Crystal, Symmetry, System, Method, Remark, VBM depth below vacuum [eV], measured
(100) PbCdZn₂Se₄ surface, I4̄, 9.2 Å film, PBEsol, -, 5.57, -
α-MgCl₂, R3̄m, "2D sheet, 4 layers", r2SCAN+D3(BJ), -, 8.43, -
(100) In₃PAs₂ surface, Imm2, 6.4 Å film, PBEsol, -, 5.01, -
(100) tetragonal perovskite CsSrCl₃ surface, -, 11.6 Å film, PBEsol, -, 6.79, -
(100) GaAl₄PSb₄ surface, Imm2, 4.3 Å film, TASK, -, 5.53, -
(001) RhSbS surface, P2₁3, 9.0 Å film, mTASK, -, 4.71, -
4H-AgI, P63mc, "sheet, 4 layers", HSE06+D3, -, 6.36, -
(112̄0) BaTaRhO₆ surface, P312, 10.5 Å film, LDA, -, 6.00, -
(010) In₂S₃ surface, Fddd, 10.7 Å film, PBEsol, -, 6.00, -
Sb₄Se₃Te₃, Cm, "2D sheet, 1 layer", r2SCAN+rVV10, doubtful, 5.29, -
Mn2GeO4, -, "(010) film, about 14 Å thick", r2SCAN, not the ground state, 4.23, -
(112̄0) CsGeSbBr₆ surface, P312, 10.8 Å film, HSE06, -, 6.72, -
(010) Ba₂PdPH surface, P2₁/m, 4.4 Å film, LDA, -, 3.08, -
La2CrO6, C2/c, "(001) surface, 8.0 Å film", HSE06, -, 6.00, -
(010) La₄N₂SSe₂ surface, C2/m, 6.0 Å film, PBEsol, -, 3.22, -
(010) Al₂GaPAs₂ surface, Imm2, 11.9 Å film, r2SCAN, -, 5.54, -
LaVOSe2, C2/m, "(010) surface, 3.9 Å film", HSE06, -, 5.62, -
(110) SnSe surface, I4/mmm, 6.0 Å film, r2SCAN, -, 4.29, "SnSe (orthorhombic (GeS-type, Pnma)): ionisation energy = 4.92 eV ((100) face, XPS secondary cut-off)"
(112̄0) CsLiHgF₆ surface, P312, 8.2 Å film, LDA, "doubtful: the cells may differ in a second way, such as a distortion that only some of them made, so their differences needn't come from the stated change", 7.74, -
(112̄0) CuZnAs surface, P6₃mc, 4.1 Å film, r2SCAN, -, 5.88, -
(100) ScZrTaO₆ surface, P4₂nm, 7.2 Å film, PBEsol, -, 7.61, -
(100) Cd₂SnSiP₄ surface, I4̄, 14.4 Å film, r2SCAN, -, 5.14, -
Pb4CdS5, I4/m, "(001) surface, 5.9 Å film", r2SCAN, -, 4.84, -
(110) Cs₃Au₂Br surface, P4/mmm, 8.9 Å film, HSE06, -, 4.20, -
MgMoO₄, C2/c, "2D sheet, 2 layers", HSE06+D3, -, 9.19, -
(010) KAuCl₂ surface, C2/m, 14.8 Å film, PBEsol, -, 5.98, -
(100) Na₂CrO₄ surface, I4̄2m, 13.8 Å film, HSE12s, -, 8.07, -
Mg2C3, C2/m, "(100) surface, 14.0 Å film", N12-SX, -, 4.24, -
InGa₂Te₂Se, Cm, "2D sheet, 2 layers", HSE06+D3, -, 5.41, -
(100) Cs₂CuAuCl₆ surface, I4/mmm, 14.2 Å film, optB88-vdW, -, 6.10, -
(112̄0) ZnGaAsS surface, R3m, 17.6 Å film, SG4, -, 5.09, -
(010) HgZn₂O₃ surface, Fdd2, 5.1 Å film, HSE06, -, 6.57, -